compound & symmetry & experimental value & functional & remark & result \\
\hline
Ag$_{4}$Ba$_{4}$Ge$_{2}$Te$_{9}$ & #55 & - & HSE06 hybrid DFT & - & calculated minimum direct band gap 1.17 eV; calculated band gap including spin-orbit coupling 0.77 eV \\
Ga$_{3}$ZnON$_{3}$ & #1 & - & HSE06 hybrid DFT & - & calculated minimum direct band gap 2.61 eV; calculated band gap including spin-orbit coupling 2.61 eV \\
Ga$_{2}$Se$_{3}$ & #166 & Ga2Se3 (α, sphalerite, F-43m): smallest direct gap 2.1 eV & HSE06 hybrid DFT & - & calculated minimum direct band gap 0.55 eV \\
W$_{2}$CuDyO$_{8}$ & #2 & - & HSE06 hybrid DFT & 4f levels left out & calculated minimum direct band gap 2.54 eV; calculated band gap including spin-orbit coupling 2.30 eV \\
SnCdSbAs & #9 & - & HSE06 hybrid DFT & - & calculated minimum direct band gap 0.17 eV; calculated band gap including spin-orbit coupling 0.00 eV \\
Bi$_{4}$As$_{2}$Se$_{3}$ & #164 & - & HSE06 hybrid DFT & - & calculated minimum direct band gap 0.41 eV; calculated band gap including spin-orbit coupling 0.08 eV \\
orthorhombic PbO & - & PbO (P4/nmm): smallest direct gap 2.84 eV (300 K, optical absorption) & HSE06 hybrid DFT & - & calculated minimum direct band gap 3.11 eV \\
GaCrB$_{2}$O$_{6}$ & #148 & - & HSE06 hybrid DFT & - & calculated minimum direct band gap 5.11 eV \\
CuBSeS & #24 & - & HSE06 hybrid DFT & - & calculated minimum direct band gap 2.58 eV; calculated band gap including spin-orbit coupling 2.56 eV \\
GaInAg$_{2}$O$_{4}$ & #164 & - & HSE06 hybrid DFT & - & calculated minimum direct band gap 2.76 eV; calculated band gap including spin-orbit coupling 1.75 eV; crystal density 7.19 g/cm³; energy relative to competing phases 48 meV per atom \\
Nd$_{5}$NaSe$_{8}$ & #82 & - & r2SCAN+rVV10 & 4f levels left out & calculated minimum direct band gap 1.94 eV \\
PbGe2I6 & P-31m & - & r2SCAN+rVV10 & - & calculated minimum direct band gap 2.28 eV \\